DFT results

[r2SCAN+D3(BJ)] BiI2PSe2 (Pm): volume per atom = 33 Å^3/atom
[HSEsol] MgScZr (I4mm): density of states within about 0.2 eV of the Fermi energy = 0.484 states/eV per atom, ⟨vF⟩ = 3.938 10⁵ m/s
[PBEsol+DMFT] CLaSi2Ti2 (P4/mmm): maximum dynamically screened moment of a d shell in the paramagnetic state = 0.123 Bohr magnetons, maximum instantaneous local moment of a d shell = 1.551 Bohr magnetons, mass enhancement m*/m = 1.108
[MS-PBEl] Au2Nb (P6/mmm): volume per atom = 17 Å^3/atom [expt.: volume 16.89 Å³/atom (diffraction)]
[PET-OMat-S (machine-learned potential)] Al3Ga2RuSc3 (P-62m) (remark: without LO-TO splitting): highest phonon wavenumber at q = 0 (without LO–TO splitting) = 352 cm^-1
[PBEsol] AuY4Zn (P4/mmm): volume per atom = 25 Å^3/atom
[r2SCAN+D3(BJ)] copper trifluoride (C2/m): lattice parameter a = 4.997 Å, lattice parameter b = 8.643 Å, mass density = 4.166 g/cm3, nearest-neighbor distance averaged over all atoms = 1.896 Å, β (conventional cell) = 110.2 degrees, shortest Cu–neighbor distance in the first coordination shell = 1.895 Å
[r²SCAN] β-silver tetraiodocadmate (I-42m), (100) plane strained biaxially by +1.2% (remark: without LO-TO splitting): highest phonon wavenumber at q = 0 (without LO–TO splitting) = 140 cm^-1